Simulation summary

Calculations on GaAlSb2 [P-4m2] with DFT (PBE) yield a calculated energy band gap of 0.34 eV. Calculations on InAl2P3 [P3m1] (-3.6% equibiaxial strain in (0001), other strain components zero) with GW (G0W0@PBE) yield a calculated energy band gap of 1.50 eV. Experiment gives AlSb (F-43m) a band gap of 1.65 eV (indirect). Calculations on AlSb [F-43m] with PW91 yield a calculated energy band gap of 1.29 eV. In experiments on InTe (tetragonal TlSe-type, I4/mcm), the band gap is 0.4 eV (77 K, scanning tunnelling spectroscopy). Calculations on indium monotelluride [C2/m] with HSE06@PBE yield a calculated energy band gap of 0.48 eV. Calculations on ZnCuS2 [P4/nmm] (at 2 GPa) with r2SCAN+SOC yield a calculated energy band gap of 0.00 eV. Calculations on Al4SeS3 [P3m1] (on the lattice of Ga4SeS3) with revPBE+D3(BJ) yield a calculated energy band gap of 1.01 eV. With DFT (PBE), we obtain for a freestanding sheet of magnesium iodide a calculated energy band gap of 3.66 eV. Calculations on Cr2PSb [P-6m2] with DFT (PBE) (remark: not the ground state) yield a calculated energy band gap of 0.00 eV. Measurements on unstrained CaSb2O6 (layered structure, P-31m) find a band gap of 3.6 eV. With DFT (PBEsol), we obtain for calcium metaantimonate [P-31m] (keeping the PbSb2O6 lattice) a calculated energy band gap of 2.56 eV. Calculations on lithium hexafluoroplatinate(IV) [P42/mnm] (+3% equibiaxial strain in (001)) with mBJ yield a calculated energy band gap of 3.94 eV. Calculations on In2GaAlO6 [P-6m2] with HSE06@PBE yield a calculated energy band gap of 3.50 eV. Calculations on Pb2TiSnO6 [I4mm] with HSEsol yield a calculated energy band gap of 3.51 eV. Calculations on PtCoNiSi6 [Imm2] with DFT (r2SCAN) yield a calculated energy band gap of 0.00 eV. Calculations on MgSnSe2 [P4/mmm] with DFT (PBEsol) yield a calculated energy band gap of 0.00 eV. With PBE0@PBE, we obtain for Mg2H2GeO5 [Imm2] (+4.5% shear strain between [010] and [001]) (remark: doubtful: the cell may not be fully relaxed) a calculated energy band gap of 6.32 eV. Calculations on RbAgCl2 [P-3m1] with HSE03 yield a calculated energy band gap of 3.79 eV.